Computed values

ordered BeSe0.5S0.5 in Cmmm, orthorhombic; SCAN; atomic volume 16 Å^3/atom
Mg4LaZn3 in P4/mmm, tetragonal; DFT-r2SCAN; atomic volume 22 Å^3/atom
Zn5SSe3Te in R3m, rhombohedral; DFT-PBEsol; atomic volume 19 Å^3/atom
Hg2Zn3Se4Te in R3m, +1% biaxial strain in the (0001) plane; DFT-PBEsol; atomic volume 26 Å^3/atom
In2Ga2AsP3 in R3m, at 1 GPa; DFT-HSE06; atomic volume 24 Å^3/atom
LiScC in F-43m, cubic, +1% [111] uniaxial strain; DFT-r2SCAN; atomic volume 13 Å^3/atom
β-BaZn2As2 in I4/mmm; SevenNet-l3i5 (machine-learned potential); atomic volume 24 Å^3/atom [experiment: BaZn2As2 (Pnma): volume 23.19 Å³/atom (diffraction)]
TiPt2Ga in P6_3/mmc, hexagonal; optB88-vdW; atomic volume 16 Å^3/atom
SiPtO4 in Cmmm, orthorhombic; optB88-vdW; atomic volume 10 Å^3/atom
Ta2Cr in P4/nmm, tetragonal; DFT-PBEsol; atomic volume 16 Å^3/atom
Fe2CoNi in F222; DFT-r2SCAN; atomic volume 11 Å^3/atom
Pd4Zn2CdSn in P4/mmm, tetragonal; PET-OMAD-S (machine-learned potential) (remark: doubtful: it relaxed to a cell whose proportions differ from the given one's by over 8%); atomic volume 15 Å^3/atom